Computed values

Hg3S5SeZn3 (No. 156) was studied in MACE-MPA-0+D3(BJ) (machine-learned potential), where its bulk modulus equals 61 GPa. Within PBEsol, Al2AsGa2N3 (No. 6) (uniaxially strained by -2% along [100]) is found to have a volume of 13.2 Å³ per atom. Within LDA, HfZr4N5 (I4/m) (-1.5% uniaxial strain along [001]) is found to have a density of states within about 0.2 eV of the Fermi level of 0.301 states/eV per atom, an energy relative to the unstrained cell of 5.384 meV/atom and a uniaxial stress, positive in tension of -10.13 GPa. trigonal Se (uniaxially strained by -1% along [11-20]) was studied in HSE06@PBE, where its theoretical smallest direct gap equals 1.671 eV. When unstrained Se (P3221) is measured, the smallest direct gap is 1.95 eV (at an unstated temperature). Within PBEsol, InGaAl2N4 (Pm) (+2.4% biaxial strain in the (010) plane) is found to have a lattice constant a of 5.379 Å, a lattice constant b of 3.172 Å, a lattice constant c of 5.751 Å, a density of 4.984 g/cm³, a mean distance to the nearest neighbour of 1.949 Å and a shortest distance from N to its first shell of neighbours of 1.890 Å. Within HSE06@PBE, MgPb2Se2Te (No. 164) (uniaxial strain ∥ [0001]: +2.4%, transverse dimensions constant) is found to have a theoretical smallest direct gap of 1.316 eV. 4H-C (uniaxial strain ∥ [0001]: +1.6%, transverse dimensions constant) was studied in B3PW91, where its theoretical band gap equals 6.75 eV. Measurements on unstrained C (phase not stated) find a band gap of 5.3 eV. Ag2Br2INa (No. 156) (+3% biaxial strain in (11-20), no Poisson relaxation) was studied in PBEsol, where its mean distance to the nearest neighbour equals 2.908 Å, its shortest distance from Na to its first shell of neighbours equals 2.968 Å and its longest distance from Na to its first shell of neighbours equals 3.327 Å.